| crystal | space group | case | observed | method | result |
|---|---|---|---|---|---|
| C₂H₂N₂O | Pnma, no. 62 | - | a = 8.519, b = 5.427, c = 7.235 Å (single crystal, 293 K, single-crystal X-ray diffraction, on the paper's own axes) | HSE06+D3 | cell parameter a 8.368 Å; c 7.156 Å; crystal density 1.452 g/cm^3; average nearest-neighbor distance 1.116 Å; minimum distance from C to its nearest neighbors 1.150 Å; longest C bond length in the first coordination shell 1.476 Å |
| SnPb₄Se₂Te₃ | Imm2, no. 44 | +3% (010) biaxial strain | - | HSE06 hybrid DFT | cell parameter a 4.609 Å; cell length b 6.351 Å; c 23.12 Å; crystal density 7.302 g/cm^3; average nearest-neighbor distance 3.069 Å; minimum distance from Sn to its nearest neighbors 3.084 Å |
| C₉Fe₃O₉Te₂ | P1̄, no. 2 | at a pressure of 1.5 GPa | C9Fe3O9Te2 (P-1): a = 6.947 Å (crystal structure determination, on the paper's own axes) | r2SCAN+rVV10 | cell parameter a 6.561 Å; cell length b 8.986 Å; c 12.57 Å; crystal density 3.284 g/cm^3; average nearest-neighbor distance 1.342 Å; minimum distance from Fe to its nearest neighbors 1.725 Å |
| Ga₅In₂P₇ | R3m, no. 160 | +4.5% [0001] uniaxial strain | - | r2SCAN meta-GGA | cell parameter a 3.911 Å; c 70.97 Å; crystal density 4.213 g/cm^3; average nearest-neighbor distance 2.426 Å; minimum distance from Ga to its nearest neighbors 2.404 Å; longest Ga bond length in the first coordination shell 2.431 Å |
| Al₇InAs₇P | Cm, no. 8 | -3% (100) biaxial strain | - | r2SCAN meta-GGA | cell parameter a 13.57 Å; cell length b 3.908 Å; c 13.54 Å; crystal density 4.027 g/cm^3; average nearest-neighbor distance 2.405 Å; minimum distance from P to its nearest neighbors 2.340 Å |
| K₂Ge₂Se₅ | P2₁/c, no. 14 | - | a = 9.98, b = 9.705, c = 23.184 Å (single crystal, 100 K, single-crystal X-ray diffraction, on the paper's own axes); K2Ge2Se5 (monoclinic, first modification): density = 3.59 g/cm³ (directly measured density) | HSE06 hybrid DFT | cell parameter a 10.20 Å; cell length b 9.973 Å; c 23.89 Å; crystal density 3.386 g/cm^3; average nearest-neighbor distance 2.547 Å; β angle of the conventional unit cell 93.83 degrees |
| SnSb₄Se₇ | P3̄m1, no. 164 | - | - | rev-vdW-DF2 | cell parameter a 4.090 Å; c 22.42 Å; crystal density 5.922 g/cm^3; average nearest-neighbor distance 2.878 Å |
| CrTiSr₂O₆ | P1, no. 1 | - | - | PBE+U | cell parameter a 3.925 Å; cell length b 3.930 Å; c 7.769 Å |
| FePtF6 | P-31c | no spin | - | DFT (PBEsol) | cell parameter a 4.765 Å; c 8.972 Å; crystal density 6.871 g/cm^3; average nearest-neighbor distance 1.876 Å |
| PbCdSTe | I-4m2 | - | - | r2SCAN meta-GGA | cell parameter a 6.133 Å; c 11.83 Å; crystal density 7.155 g/cm^3; average nearest-neighbor distance 2.870 Å |
| stannite ZnAg₂SiSe₄ | I4̄2m, no. 121 | -1% (001) biaxial strain | - | HSE06 hybrid DFT | cell parameter a 5.534 Å; c 12.64 Å; crystal density 5.363 g/cm^3; average nearest-neighbor distance 2.404 Å; minimum distance from Ag to its nearest neighbors 2.654 Å; longest Ag bond length in the first coordination shell 2.654 Å |
| NiPt₂Co₃Fe₂ | Amm2, no. 38 | - | - | DFT (PBEsol) | cell parameter a 2.801 Å; cell length b 5.552 Å; c 12.28 Å; crystal density 12.82 g/cm^3; average nearest-neighbor distance 2.444 Å |
| WCrB₈ | Pmn2₁, no. 31 | at a pressure of 12 GPa | - | r2SCAN meta-GGA | cell parameter a 2.878 Å; cell length b 11.13 Å; c 4.785 Å; crystal density 6.985 g/cm^3; average nearest-neighbor distance 1.812 Å; minimum distance from B to its nearest neighbors 1.699 Å |
| VMo2S4 | C2/m | - | - | DFT (PBEsol) | cell parameter a 12.55 Å; cell length b 3.149 Å; c 5.959 Å; crystal density 5.743 g/cm^3; average nearest-neighbor distance 2.372 Å; β angle of the conventional unit cell 114.3 degrees |
| BaCa₂I₆ | P3̄1m, no. 162 | at a pressure of 1 GPa | - | r2SCAN+rVV10 | cell parameter a 7.961 Å; c 6.831 Å; crystal density 4.335 g/cm^3; average nearest-neighbor distance 3.156 Å; ⟨d⟩ from the Ba site to its 6 NNs 3.376 Å |
| C₁₂H₁₂Br₄CuN₂ | P1̄, no. 2 | - | a = 6.244, b = 7.459, c = 9.59 Å (single crystal, 120 K, single-crystal X-ray diffraction, on the paper's own axes) | r2SCAN+D3(BJ) | cell parameter a 6.757 Å; cell length b 7.495 Å; c 8.424 Å; crystal density 2.516 g/cm^3; average nearest-neighbor distance 1.314 Å; minimum distance from Cu to its nearest neighbors 2.417 Å |
| C₂₄H₁₂B₂N₄S₄ | P1̄, no. 2 | at a pressure of 1.5 GPa | C24H12B2N4S4 (P-1): a = 7.862, b = 8.386, c = 9.745 Å (173 K, X-ray diffraction, on the paper's own axes) | r2SCAN+D3(BJ) | cell parameter a 7.622 Å; cell length b 8.037 Å; c 9.302 Å; crystal density 1.657 g/cm^3; average nearest-neighbor distance 1.231 Å; minimum distance from C to its nearest neighbors 1.079 Å |
| Ni₄Ti₃Ge₄ | Immm, no. 71 | at a pressure of 9 GPa | - | r2SCAN meta-GGA | cell parameter a 3.718 Å; cell length b 6.322 Å; c 12.22 Å; crystal density 7.731 g/cm^3; average nearest-neighbor distance 2.383 Å; minimum distance from Ni to its nearest neighbors 2.266 Å |
| C₁₀Br₈N₂ | P2₁/c, no. 14 | at a pressure of 3 GPa | - | r2SCAN+D3(BJ) | cell parameter a 5.738 Å; cell length b 10.19 Å; c 12.05 Å; crystal density 3.710 g/cm^3; average nearest-neighbor distance 1.575 Å; minimum distance from N to its nearest neighbors 1.174 Å |
| Al₃Y₉SO₂ | P3̄m1, no. 164 | - | - | r2SCAN meta-GGA | cell parameter a 6.859 Å; c 8.403 Å; crystal density 4.584 g/cm^3; average nearest-neighbor distance 2.590 Å; minimum distance from Al to its nearest neighbors 3.408 Å; longest Al bond length in the first coordination shell 3.456 Å |
| TlNiAlF6 | P312 | - | - | HSE06 hybrid DFT | cell parameter a 5.160 Å; c 6.162 Å; crystal density 4.723 g/cm^3; average nearest-neighbor distance 1.955 Å; minimum distance from F to its nearest neighbors 1.821 Å; longest F bond length in the first coordination shell 2.019 Å |
| Hf2VIn | P4/mmm | - | - | r2SCAN meta-GGA | cell parameter a 3.388 Å; c 6.839 Å; crystal density 11.06 g/cm^3; average nearest-neighbor distance 2.891 Å |
| Cu₃LiNa₂C₆ | R32, no. 155 | - | - | r2SCAN meta-GGA | cell parameter a 7.195 Å; c 14.70 Å; crystal density 2.385 g/cm^3; average nearest-neighbor distance 1.702 Å |
| Sn6TeSe | Pmm2 | -1.6% biaxial strain in the (010) plane | - | DFT (PBEsol) | cell parameter a 4.254 Å; cell length b 6.055 Å; c 16.73 Å; crystal density 7.079 g/cm^3; average nearest-neighbor distance 2.960 Å; minimum distance from Sn to its nearest neighbors 2.891 Å |